DFT results

Within r²SCAN, tetragonal AlPS₄ (space group P-42c, tetragonal) (+0.8% biaxial strain in the (001) plane) is found to have a calculated electronic band gap of 2.8 eV.
zinc-blende CaS was studied in GW (G₀W₀@PBE), where its calculated electronic band gap equals 5.1 eV. When CaS (Fm-3m) is measured, the band gap is 4.4 eV.
Within GGA-PBE, tetragonal NiC₃P₄ (space group I-42m, tetragonal) (at 4 GPa) is found to have a calculated electronic band gap of 0.0 eV.
Within r2SCAN+rVV10, Mo4S5Se3 (space group P3m1) is found to have a calculated electronic band gap of 0.6 eV.
Within HSE, monoclinic PbGeSi₁₀ (space group Cm, monoclinic) is found to have a calculated electronic band gap of 0.5 eV.
Within optB88-vdW, trigonal ordered Mg₀.₅Zn₀.₅O (space group P3m1, trigonal) (+1% biaxial strain in the (0001) plane) is found to have a calculated electronic band gap of 1.9 eV. In the lab, Mg0.5Zn0.5O (alloy, P63mc) shows a band gap of 4.5 eV (film).
cubic GaBeCo₂ (space group Fm-3m, cubic) was studied in LDA, where its calculated electronic band gap equals 0.0 eV.
Within GGA-PBE, B2 AuMn (-3% biaxial strain in the (111) plane) is found to have a calculated electronic band gap of 0.0 eV. Experiment gives unstrained AuMn (phase not stated) a band gap of 0 eV (metallic, no gap).
Within LDA, an ultrathin sheet of ordered InSe₀.₅S₀.₅ (+2% biaxial strain in its plane) is found to have a calculated electronic band gap of 1.4 eV.
Within GGA-PBE, tetragonal BiMgK (space group P4/nmm, tetragonal) (+0.75% shear strain between [100] and [001]) is found to have a calculated electronic band gap of 0.5 eV. In the lab, unstrained BiMgK (P4/nmm) shows a band gap of 0.02 eV (single crystal, 5.2 K, scanning tunnelling spectroscopy).
Within HSE06@PBE, tetragonal ordered Sn₀.₁₂₅Si₀.₈₇₅ (space group I-42m, tetragonal) (on the lattice of GeSi7) is found to have a calculated electronic band gap of 0.9 eV.
orthorhombic GaCo₄Ge₃ (space group Pmc2₁, orthorhombic) was studied in WC, where its calculated electronic band gap equals 0.0 eV.
Within HSE, trigonal Mg₂PbSSe₂ (space group P-3m1, trigonal) is found to have a calculated electronic band gap of 1.6 eV.
Within r2SCAN+D3(BJ), rhombohedral HfSSe (space group R3m, rhombohedral) (+1.2% uniaxial strain along [1-100]) is found to have a calculated electronic band gap of 0.5 eV.
Within PBEsol0, HT-clinoenstatite MgSiO₃ (-1% uniaxial strain along [001]) is found to have a calculated electronic band gap of 6.9 eV. Experimentally, unstrained MgSiO3 (enstatite, Pbca) has a band gap of 8.8 eV (300 K, normal-incidence specular reflectance).
Within revPBE+D3, α-cristobalite SiO₂ is found to have a calculated electronic band gap of 5.8 eV. As measured, SiO2 (hexagonal, P3121) has a band gap of 8.9 eV (direct).